{"compound": "MgO2", "space_group": "Pa-3", "system": "Be substituting for O, 12.5% Be", "measured": "MgO2 (Pa-3): optical gap 4.41 eV (nanostructure, UV-Vis absorption)", "method": "r2SCAN0", "calculated width of the largest electronic gap close to E_F [eV]": 4.553, "calculated energy gap between occupied and unoccupied states [eV]": 4.553}
{"compound": "WAlO4", "space_group": "C2/m", "system": "Se atom occupying a W lattice site, 1 out of 6", "method": "HSEsol", "calculated width of the largest electronic gap close to E_F [eV]": 2.398, "calculated energy gap between occupied and unoccupied states [eV]": 2.398}
{"compound": "Sc3CoAl3Sn2 (10-10) surface", "space_group": "P-62m", "system": "6.0 Å thick film", "method": "r2SCAN+rVV10", "WF [eV]": 4.06}
{"compound": "Hf3TiP4 (11-20) surface", "space_group": "P3m1", "system": "7.2 Å thick film", "method": "DFT-r2SCAN", "WF [eV]": 4.11}